Formula	Space group	Case	Method	Calculated band gap [eV]	measured
Cu7Zn2	-	(10-10)-oriented slab, thickness ≈ 12 Å, Au substituted for the outermost Cu	DFT-r2SCAN	0.00	-
Co2NiW	I4/mmm	(100) face, 7.2-Å-thick slab	DFT-r2SCAN	0.00	-
PtS2	R-3m	atomically thin sheet, N = 2 layers	SCAN	1.66	PtS2 (1T layered, P-3m1): band gap = 1.03 eV (few layers, film, 3.8 nm, 77 K, STS)
C2InSSc4	P-6m2	(11-20) face, 5.0-Å-thick slab	DFT-HSE06	0.00	-
KRhTe2	P-3m1	(10-10) surface, 14.1 Å film	DFT-HSE06	0.80	-
GeI2La2	R-3m	atomically thin sheet, thickness 1 layer	r2SCAN+D3(BJ)-ATM	0.66	-
La4PS3	I4/mmm	-	DFT (LDA)	0.00	-
Cs2F5OSb	I4mm	(100) face, 6.3-Å-thick slab	HISS	6.19	-
SiU	Pnma	(010) face, 7.0-Å-thick slab	DFT-r2SCAN	0.00	-
LaBiFe2O6	R32	-	DFT-r2SCAN	0.00	LaBiFe2O6 (orthorhombic perovskite, Pnma): band gap = 2.17 eV (ceramic, UV-Vis-NIR diffuse reflectance)
CsNaS2Zn	-	(001)-oriented slab, slab thickness of about 8 Å, indexed in the ordered cell, S atoms nearest the surface replaced with Se	DFT-HSE06	2.89	-
Zr4RuRh3	Amm2	-	DFT-HSE06	0.00	-